First-principles data

3R-MoTe2, (0001) plane strained biaxially by -1.5% / B3LYP / computed band gap: 1.81 eV; vs observed: unstrained MoTe2 (2H, P63/mmc): band gap = 1.0 eV (indirect, bulk)
RbCdF2Cl (space group P4mm) / DD-RSH-CAM / computed band gap: 7.76 eV
Ba2ZnO3 (space group Pnma) / r2SCAN+D3(BJ)-ATM / computed band gap: 3.17 eV
KNaIn2Br4 (space group P2/m) / DD-r2SCANH / computed band gap: 4.24 eV
Cd3Be3Se5Te (space group P3m1) / PBEsol / computed band gap: 1.05 eV
Cd2Zn4SeS5 (space group P1), +3% uniaxial strain along [001], other dimensions held / HLE16 / computed band gap: 2.81 eV
AgAl (space group Cmcm) / HISS+SOC / computed band gap: 0.00 eV
moncheite (PtTe2), ε_biax = -2.4% in the (0001) plane, all other strains zero / HSE06 / computed band gap: 0.00 eV; vs observed: PtTe2 (layered 1T, P-3m1): band gap = 0.5 eV (monolayer, scanning tunneling spectroscopy)
SnPbGe2Si8 (space group P1), (010) plane strained biaxially by +1.2% / SCAN / computed band gap: 0.33 eV
ordered In0.8Ga0.2As0.2P0.8 (space group R3m) / optB88-vdW (remark: doubtful: the gap is so narrow that the bands may be crossed or inverted) / computed band gap: 0.03 eV
B2PAs (space group I-42d) / HSE06 / computed band gap: 1.88 eV
KZrSbO5 (space group C2/c) / HSE06 / computed band gap: 3.65 eV
GaBr2I (space group P63/mmc), (11-20) plane strained biaxially by -1.5% / HISS / computed band gap: 2.14 eV
ordered HgS0.2Se0.8 (space group I-4) / HSE06 / computed band gap: 0.00 eV
Mo2N (space group R-3m), at 4 gigapascals / HISS / computed band gap: 0.00 eV; vs observed: Mo2N (phase not stated) at ambient pressure: band gap = 0 eV (a metal, no gap)
TlGaF6 (space group R-3) / HLE17 / computed band gap: 3.87 eV
Na2Ga2O2SSe (space group Pm), -1% biaxial strain in the (001) plane / GW (G0W0 from PBE) / computed band gap: 4.01 eV
NbVSe5 (space group Pnma) / HSE06 / computed band gap: 0.00 eV
ordered Mg0.25Cd0.75Te (space group P3m1), +2% [1-100] uniaxial strain, lateral dimensions fixed / HSE06 / computed band gap: 1.73 eV
Zn6Te5S (space group Cm), +2% biaxial strain in the (001) plane, other dimensions held / HSE06+D3(BJ) / computed band gap: 1.26 eV
ZnSiN2 (space group I-42d), at 1.5 GPa / r²SCAN / computed band gap: 3.81 eV
Si (space group C2/m) / B3LYP / computed band gap: 1.43 eV; vs observed: Si (phase not stated): band gap = 1.12 eV (near room temperature)
Mg4SeTe3 (space group P-4m2) / LDA / computed band gap: 2.01 eV
Ba2HfSe4 (space group I4/mmm), (001) plane strained biaxially by +1.5% / DD-RSH-CAM / computed band gap: 1.36 eV